DFT results

When AgAsO2 (C2) is calculated with DFT-HSE06, the calculated E_g^dir is 3.82 eV, the calculated band gap in the presence of spin-orbit coupling is 3.71 eV, the ρ_calc is 5.17 g cm⁻³ and the decomposition energy (negative if stable) is 38 meV atom⁻¹.

We ran DFT-HSE06 on PdCs3Br5 (P4/mbm) and found that its calculated E_g^dir is 2.94 eV.

When MgS2O7 (P-1) is calculated with DFT-HSE06, the calculated E_g^dir is 7.94 eV, the ρ_calc is 2.42 g cm⁻³ and the decomposition energy (negative if stable) is -81 meV atom⁻¹.

We ran r²SCAN+U on vanadium(V) oxide (Cmcm) and found that its calculated E_g^dir is 2.79 eV. In experiments on V2O5 (Pmmn), the smallest direct gap is 2.3 eV (powder, diffuse reflectance).

We ran DFT-HSE06 on chalcopyrite SnBeP2 and found that its calculated E_g^dir is 1.74 eV and its calculated band gap in the presence of spin-orbit coupling is 1.59 eV.

When BeGeN2 (Pna21) is calculated with DFT-HSE06, the calculated E_g^dir is 5.10 eV, the ρ_calc is 4.99 g cm⁻³ and the decomposition energy (negative if stable) is -150 meV atom⁻¹. As measured, BeGeN2 (Pmc21) has a band gap of 4.9 eV (powder, diffuse reflectance).

When Sb3AsS6 (R3m) is calculated with DFT-HSE06, the calculated E_g^dir is 0.62 eV and the calculated band gap in the presence of spin-orbit coupling is 0.57 eV.

We ran DFT-HSE06 on ZrBiO3F (P-1) and found that its calculated E_g^dir is 4.61 eV.

When GdO(NO3) (Aem2) is calculated with DFT-HSE06, the calculated E_g^dir is 4.82 eV.

We ran DFT-HSE06 on SnCdCu2Te2Se2 (Fmm2) and found that its calculated E_g^dir is 0.49 eV.

When beta-cadmium indium selenide (I-4) is calculated with DFT-HSE06, the calculated E_g^dir is 1.85 eV and the calculated band gap in the presence of spin-orbit coupling is 1.71 eV. In experiments on it, the smallest direct gap is 1.49 eV (β, absorption edge) and the band gap is 1.3 eV (β, indirect, absorption edge).

We ran DFT-HSE06 on Cs2MoS4 (Pnma) and found that its calculated E_g^dir is 2.59 eV and its calculated band gap in the presence of spin-orbit coupling is 2.59 eV.

When Ni4SrO8 (R-3m) is calculated with DFT-HSE06, the calculated E_g^dir is 1.58 eV.

When Mg2NbN3 (C2/m) is calculated with DFT-HSE06, the calculated E_g^dir is 2.17 eV.

We ran r²SCAN+rVV10 on CdHgTe2 (P-4m2) and found that its calculated E_g^dir is 0.30 eV.

We ran DFT-HSE06 on Sr3TeO6 (R-3) and found that its calculated E_g^dir is 5.52 eV.

When InNbO4 (P2/c) is calculated with DFT-HSE06, the calculated E_g^dir is 4.96 eV and the calculated band gap in the presence of spin-orbit coupling is 4.84 eV.

When Ba(IO3)2 (C2/c) is calculated with DFT-HSE06, the calculated E_g^dir is 5.18 eV, the calculated band gap in the presence of spin-orbit coupling is 5.06 eV, the ρ_calc is 4.70 g cm⁻³ and the decomposition energy (negative if stable) is -151 meV atom⁻¹. In the lab, it shows a density of 5.23 g/cm³ (293 K).

We ran HSE06+D3 on AlS (R3m) and found that its calculated E_g^dir is 3.27 eV, its ρ_calc is 2.35 g cm⁻³ and its decomposition energy (negative if stable) is 77 meV atom⁻¹.

When InSiSe3 (R-3) is calculated with HSE06+D3, the calculated E_g^dir is 2.25 eV, the calculated band gap in the presence of spin-orbit coupling is 1.73 eV, the ρ_calc is 5.36 g cm⁻³ and the decomposition energy (negative if stable) is -59 meV atom⁻¹.

When FeMg6O8 (Fm-3m) is calculated with DFT-HSE06, the calculated E_g^dir is 1.55 eV.

We ran DFT-HSE06 on BeAg2GeS4 (I-42m) and found that its calculated E_g^dir is 1.85 eV, its calculated band gap in the presence of spin-orbit coupling is 1.85 eV, its ρ_calc is 4.45 g cm⁻³ and its decomposition energy (negative if stable) is 52 meV atom⁻¹.

We ran DFT-HSE06 on TiHfBa2O6 (P4mm) and found that its calculated E_g^dir is 4.11 eV.

When chalcostibite-type copper antimony diselenide is calculated with DFT-HSE06, the calculated E_g^dir is 1.29 eV.

We ran DFT-HSE06 on AgInTeS (I212121) and found that its calculated E_g^dir is 1.20 eV and its calculated band gap in the presence of spin-orbit coupling is 1.06 eV.

When thiospinel CoRh2S4 (Fd-3m) is calculated with DFT-HSE06, the calculated E_g^dir is 1.56 eV.

We ran DFT-HSE06 on In3AlP4 (P-43m) and found that its calculated E_g^dir is 2.07 eV. Experiment gives In3AlP4 (alloy, P63mc) a band gap of 2.05 eV (nanostructure, 300 K, cathodoluminescence).

We ran DFT-HSE06 on ZrBaTeO6 (P-31c) and found that its calculated E_g^dir is 4.62 eV and its calculated band gap in the presence of spin-orbit coupling is 4.61 eV.

We ran DFT-HSE06 on Ge2P2S6 (R-3) and found that its calculated E_g^dir is 2.44 eV.

When AlInMnSe4 (I-4) is calculated with DFT-HSE06, the calculated E_g^dir is 2.55 eV.

We ran DFT-HSE06 on PtCuLa4Ba2O10 (Cmmm) and found that its calculated E_g^dir is 3.35 eV.

We ran DFT-HSE06 on VMnNaO4 (Pnma) and found that its calculated E_g^dir is 3.30 eV.